{"formula": "Ru2AgCu3", "sg": "Amm2", "case": "+1.5% uniaxial strain along [001]", "xc": "r²SCAN", "V/N [Å3/atom]": 13.5}
{"formula": "CrB-type zirconium monosilicide", "case": "-3% strain applied along the [001] axis", "xc": "PET-OMat-S (machine-learned potential)", "V/N [Å3/atom]": 17.5, "measured": "unstrained ZrSi (Cmcm): volume = 17.49 Å³/atom (diffraction)"}
{"formula": "Al₃FeRh₂", "sg": "#123", "xc": "r²SCAN", "shear modulus (VRH average) [GPa]": 130.7, "Young's modulus (Voigt–Reuss–Hill average) [GPa]": 325.0, "elastic modulus C11 [GPa]": 377.4, "elastic modulus C12 [GPa]": 122.0, "elastic modulus C13 [GPa]": 130.5, "elastic modulus C33 [GPa]": 377.9}
{"formula": "CoPtTi₆", "sg": "#139", "case": "-2% isotropic strain within the (001) plane", "xc": "GGA-PBEsol", "V/N [Å3/atom]": 15.0}
{"formula": "ε-iron monosilicide", "sg": "#198", "case": "-3% isotropic strain within the (110) plane", "xc": "N12", "strong-absorption onset (α = 10 μm⁻¹) [eV]": 0.284, "reflectivity at 589 nm [%]": 47.54, "real part of the complex refractive index at 589 nm": 3.932, "k at 589 nm": 2.378, "real part of the complex refractive index at 193 nm": 2.936, "k at 193 nm": 2.456}
{"formula": "2H-CuO₂Y", "sg": "#194", "case": "under biaxial strain of -4.5% in the (0001) plane, other dimensions fixed", "xc": "r2SCANh", "calculated energy band gap [eV]": 3.76, "measured": "unstrained CuO2Y (phase not stated): optical gap = 3.5 eV"}
{"formula": "Hg₄SeTe₄Zn", "sg": "#160", "case": "-0.5% strain applied along the [0001] axis", "xc": "GGA-PBEsol", "strain-induced change in total energy [meV/atom]": 0.155, "stress along the uniaxial loading direction (positive for tension) [GPa]": -0.290}
{"formula": "C₈H₆BrN", "sg": "#2", "xc": "DFT-LDA", "direction-averaged hole mass mh (harmonic mean) [m_0]": 3.078}
{"formula": "BeHgP", "sg": "#194", "xc": "HSE", "calculated energy band gap [eV]": 0.00}
{"formula": "Co₃FePd₃", "sg": "#44", "case": "at 12 GPa", "xc": "GGA-PBEsol", "unit-cell edge length a [angstrom]": 2.598, "cell length b [angstrom]": 3.485, "c-axis lattice parameter [angstrom]": 18.38, "theoretical density [g/cm³]": 11.02, "average nearest-neighbor distance [angstrom]": 2.451, "smallest first-neighbour distance of cobalt [angstrom]": 2.320}
{"formula": "Te₅Ti", "sg": "#65", "xc": "r²SCAN", "remark": "doubtful", "DOS within ~0.2 eV of EF [states/eV per atom]": 0.609}
{"formula": "Ti2ZrCo3", "sg": "P4/mmm", "xc": "vdW-DF-cx", "remark": "doubtful: it includes the strain energy of another functional's geometry", "formation energy [eV per atom]": -0.41}